## Pt3IrAl4 [R3]
r²SCAN results
ΔHf: -1.0 eV per atom

## Zn3PAs [Cmme]
PBE results
ΔHf: 0.0 eV per atom

## Mo2S3Te [P-6m2], -2% (0001) biaxial strain
PBE+D3(BJ) results
energy relative to the unstrained structure: 10.99 meV/atom
mean in-plane stress (negative in compression): -4.907 GPa

## CoPtSTe [R3m]
rev-vdW-DF2 results
density of states N(E) averaged over approximately EF ± 0.2 eV: 0.857 states/eV per atom
mean Fermi speed: 3.497 10⁵ m/s

## AgNiIn2 [F-43m]
PBE results
volumetric mass density: 8.778 g/cm3
mean nearest-neighbour distance: 2.898 angstrom
lattice parameter along the a axis: 6.693 angstrom
average distance from the In site to its 8 nearest neighbors: 2.898 angstrom

## Co4B3 [C2/c]
PBEsol results
average distance from the Co site to its 5 nearest neighbors: 2.076 angstrom

## D022 tantalum trialuminide
PBE+SOC results
density of states N(E) averaged over approximately EF ± 0.2 eV: 0.150 states/eV per atom
mean Fermi speed: 3.295 10⁵ m/s

## rock-salt strontium sulphide
PBEsol results
volumetric mass density: 3.722 g/cm3
mean nearest-neighbour distance: 2.989 angstrom
lattice parameter along the a axis: 5.978 angstrom
average distance from the S site to its 6 nearest neighbors: 2.989 angstrom
measured: density 3.643 g/cm³, a = 6.02 Å

## rubidium hexafluorostannate (Rb2SnF6) [P-3m1]
SCAN results
conduction-band effective mass: 0.70 mₑ

## NbSiC2 [P3m1]
RPBE results
remark: doubtful: it includes the strain energy of another functional's geometry
ΔHf: 0.1 eV per atom

## NaSb2NbO6 [P4mm]
SevenNet-l3i5 (machine-learned potential) results
ΔHf: -1.6 eV per atom

## InGa3Al2N6 [Cm], -1% uniaxial strain along [100]
PBEsol results
maximum first-shell In–neighbour separation r_max: 2.126 angstrom
mean ε_trans: 0.271 %